1. LiCd2InTe4 (I-42m): HSE06+D3 calculated E_g^dir 2.14 eV, calculated energy gap including spin-orbit interaction 1.83 eV, theoretical density 5.54 g cm⁻³, formation energy with respect to competing phases -1 meV per atom
2. PtAcI (P-3m1): DFT-HSE06 calculated E_g^dir 1.18 eV
3. Cd4Te3Se (P-43m): HSE06+D3 calculated E_g^dir 1.53 eV, calculated energy gap including spin-orbit interaction 1.26 eV, theoretical density 5.92 g cm⁻³, formation energy with respect to competing phases 11 meV per atom
4. NaRbS (P4/nmm): DFT-HSE06 calculated E_g^dir 3.55 eV
5. barium sulphate (Pnma): DFT-HSE06 calculated E_g^dir 8.13 eV, calculated energy gap including spin-orbit interaction 8.07 eV, theoretical density 4.39 g cm⁻³, formation energy with respect to competing phases -153 meV per atom; vs measured: density 4.5 g/cm³ (rhombic)
6. Ca2Si5N8 (Cc): DFT-HSE06 calculated E_g^dir 4.89 eV
7. Ag3GdBr6 (C2): DFT-HSE06 calculated E_g^dir 3.47 eV
8. Na2HPO3·5H2O (Pmn2_1): DFT-r2SCAN calculated E_g^dir 5.96 eV
9. CuBe2GaTe4 (I-4): DFT-HSE06 calculated E_g^dir 1.84 eV
10. ZnCaO2 (Pnma): r2SCANh calculated E_g^dir 3.60 eV, theoretical density 4.83 g cm⁻³, formation energy with respect to competing phases 37 meV per atom
11. Ag2Ba3S4 (C2/m): DFT-HSE06 calculated E_g^dir 2.64 eV, calculated energy gap including spin-orbit interaction 2.62 eV
12. AgScSe2 (P212121): DFT-HSE06 calculated E_g^dir 1.60 eV
13. spinel manganese(II) chromite: DFT-HSE06 calculated E_g^dir 4.19 eV; vs measured: band gap 2.5 eV (single crystal, 10 K, optical conductivity onset from reflectivity)
14. Rb2C2O4 (Pbam): DFT-HSE06 calculated E_g^dir 4.69 eV, calculated energy gap including spin-orbit interaction 4.69 eV
15. tristrontium aluminate (I4/mmm): DFT-HSE06 calculated E_g^dir 3.86 eV; vs measured: Sr3Al2O6 (Pa-3): band gap 6.3 eV
16. Si2BP (I-42d): DFT-HSE06 calculated E_g^dir 0.94 eV, theoretical density 2.69 g cm⁻³, formation energy with respect to competing phases 48 meV per atom
17. distrontium cerium oxide (Pbam): DFT-HSE06 calculated E_g^dir 4.28 eV, calculated energy gap including spin-orbit interaction 4.05 eV
18. ZnMg2Se2S (P2_1): DFT-HSE06 calculated E_g^dir 3.57 eV
19. Sr5B4TeO14 (P4/mnc): DFT-HSE06 calculated E_g^dir 4.99 eV, calculated energy gap including spin-orbit interaction 4.83 eV, theoretical density 4.54 g cm⁻³, formation energy with respect to competing phases 5 meV per atom
20. Pr2ScNbO7 (Imma): DFT-HSE06 (remark: 4f levels left out) calculated E_g^dir 4.34 eV
21. Cu3(PO4)2 (P-1): DFT-r2SCAN calculated E_g^dir 1.28 eV
22. tetragonal LaVO4 (I41/amd): DFT-HSE06 calculated E_g^dir 4.70 eV, theoretical density 4.64 g cm⁻³
23. Sb2TeSe2 (R3m): DFT-HSE06 calculated E_g^dir 0.50 eV
24. GaCd2AgO4 (I-42m): DFT-HSE06 calculated E_g^dir 1.26 eV